When LiSbO₂ in P2₁/m, no. 11 is calculated with vdW-DF2, the formation energy is -1.73 eV/atom.
We ran HSE06 on barium indium oxide (Ba₂In₂O₅) in C2/m, no. 12 and found that its formation energy is -2.10 eV/atom.
We ran TM on Sc4Se3STe2 in Cm (remark: doubtful: it includes the strain energy of another functional's geometry) and found that its formation energy is -1.57 eV/atom.
We ran SevenNet-l3i5 (machine-learned potential) on W₃CrV₈ in C2/m, no. 12 and found that its formation energy is -0.08 eV/atom.
When Zr2WMo3 in R-3m is calculated with rSCAN (remark: doubtful: it includes the strain energy of another functional's geometry), the formation energy is -0.14 eV/atom.
When PdRu₆Nb₅ in Immm, no. 71 is calculated with LDA (remark: doubtful: it includes the strain energy of another functional's geometry), the formation energy is -0.19 eV/atom.
We ran LDA on Al₃Co₃WTi₂ in Amm2, no. 38 (remark: doubtful: it includes the strain energy of another functional's geometry) and found that its formation energy is -0.29 eV/atom.
When Pb₂Na₂S₃ in C2/m, no. 12 is calculated with r2SCAN, the formation energy is -0.92 eV/atom.
We ran rev-vdW-DF2 on an isolated sheet of Pt₂SnSe₆ in P3̄1m, no. 162 (1L) and found that its formation energy is -0.30 eV/atom.
When Ni₅CoNb₅Ti in Imm2, no. 44 is calculated with r2SCAN, the formation energy is -0.16 eV/atom.
We ran rev-vdW-DF2 on Ga₆InAlTe₆S₂ in Cm, no. 8 and found that its formation energy is -0.42 eV/atom.
We ran BEEF-vdW on Ca₃Sb₂P in P6₃, no. 173 and found that its formation energy is -0.92 eV/atom.
When Ag₂Rb₂Cs₂PAs in Pm, no. 6 is calculated with HSE06, the formation energy is -0.37 eV/atom.
When Ni₅Ti in F4̄3m, no. 216 is calculated with r2SCAN+rVV10, the formation energy is -0.20 eV/atom.
When distrontium silicate (Sr₂SiO₄) in P2₁/m, no. 11 is calculated with r2SCAN, the formation energy is -3.23 eV/atom. When Sr2SiO4 (Pnma) is measured, the formation enthalpy is -2270.5 kJ/mol, or -3.3617 eV/atom (298 K).
We ran BLYP on WZr₂Ge₂ in P4/mbm, no. 127 (remark: doubtful: it includes the strain energy of another functional's geometry) and found that its formation energy is -0.40 eV/atom.
We ran LDA on AlVO₃ in P2₁/m, no. 11 (remark: not the ground state; doubtful: it includes the strain energy of another functional's geometry) and found that its formation energy is -2.76 eV/atom.
When Lu5ScHf2N8 in Immm is calculated with PBEsol, the formation energy is -2.02 eV/atom.
When Ba3CaSn2Sb4 in C2 is calculated with LDA (remark: doubtful: it includes the strain energy of another functional's geometry), the formation energy is -0.85 eV/atom.
We ran BEEF-vdW on K2IrBr6 in Fm-3m (remark: doubtful: it includes the strain energy of another functional's geometry) and found that its formation energy is -1.11 eV/atom.
When ZrTeSe4 in P2/m is calculated with LDA (remark: doubtful: it includes the strain energy of another functional's geometry), the formation energy is -0.65 eV/atom.
When iron trigallide (FeGa₃) in P4₂/mnm, no. 136 is calculated with HSE06 (remark: doubtful: it includes the strain energy of another functional's geometry), the formation energy is 0.05 eV/atom. When FeGa3 (P42/mnm) is measured, the formation enthalpy is -99.2 kJ/mol, or -0.257 eV/atom (powder, 298 K, direct synthesis calorimetry).
We ran r2SCAN+D3(BJ) on Bi₄Sb₂Se₄Te₅ in Cm, no. 8 and found that its formation energy is -0.27 eV/atom.
We ran HSE06 on LaSnSe in P4/nmm (remark: doubtful: it includes the strain energy of another functional's geometry) and found that its formation energy is -1.50 eV/atom.
When Cs2RbCrF6 in Fm-3m is calculated with r2SCAN, the formation energy is -3.15 eV/atom.
When Sn₃Ni₃CaBa₂Ge₆ in Fmm2, no. 42 is calculated with r2SCAN, the formation energy is -0.41 eV/atom.
When Ir₂LaB₂C in I4/mmm, no. 139 is calculated with PBEsol, the formation energy is -0.57 eV/atom.
We ran r2SCAN on Al₆Ni₃PtCo₂ in P2/m, no. 10 and found that its formation energy is -0.69 eV/atom.
We ran PET-MAD-S 1.6 (machine-learned potential) on Pt₆Y₂Si in C2/m, no. 12 and found that its formation energy is -1.13 eV/atom.
We ran PET-OMat-S (machine-learned potential) on IrBaAs₂ in Cmcm, no. 63 and found that its formation energy is -0.70 eV/atom.
We ran PET-MAD-S 1.6 (machine-learned potential) on Al5S6 in C2/m and found that its formation energy is -0.93 eV/atom.
When Co₂Mg₂Si in P4/mbm, no. 127 is calculated with LDA (remark: doubtful: it includes the strain energy of another functional's geometry), the formation energy is -0.30 eV/atom.